[HSE06] BaMgP2 (barium magnesium phosphide) (Pnma): calculated band gap = 0.8 eV
[r2SCAN] SiS2 (P42/nmc): energy of formation = -0.7 eV/atom; vs experiment: SiS2 (Ibam): formation enthalpy -250.6 kJ/mol (298 K)
[r2SCAN] Mn6Si2B (P-62m): calculated band gap = 0.0 eV
[r2SCAN+rVV10] YCu3Sb2 (P-3m1), no spin: energy of formation = -0.4 eV/atom
[r2SCAN] Mn-Pt-Al compound Mn2PtAl (Pm): volume = 14 Å³/atom
[r2SCAN] AgPdNbO4 (silver palladium niobium oxide) (Ama2): energy of formation = -1.6 eV/atom
[r2SCAN+rVV10] Ga2GeSb (Pm): density = 5.60 g/cm³, energy above competing phases = 42 meV/atom, cohesive energy = 3.29 eV/atom, states at Fermi level = 0.09 per eV per atom
[r2SCAN+U] ZrTiO3 (zirconium titanium oxide) (Pbca): net moment = 0.0 μB/atom
[r2SCAN] LaRhWO6 (P21/c), no spin: density = 7.61 g/cm³, cohesive energy = 6.23 eV/atom
[optB86b-vdW] As2TeS2 (Cc): volume = 28 Å³/atom
[r2SCAN] beta-TaON, (1 1 -1) slab: surface energy = 1.4 J/m2
[r2SCAN+U] NiIn2O5 (nickel indium oxide) (P21/c): energy of formation = -1.3 eV/atom
[r2SCAN] CdTi2Se4 (Fd-3m): volume = 24 Å³/atom
[DD-RSH-CAM] AlVO4-type AlPO4: calculated excess of the least direct gap over the band gap by DD-RSH-CAM = 0.17 eV
[r2SCAN] Ti2O3 (Ia-3): bulk modulus = 203 GPa; vs experiment: Ti2O3 (R-3c): bulk modulus 206 GPa (powder, synchrotron X-ray diffraction in a diamond anvil cell)
[r2SCAN] double perovskite Ca2ScOsO6: largest atomic moment = 1.35 μB, magnetisation = 0.00 T, lead of parallel spins over the best other order = -50 meV per magnetic atom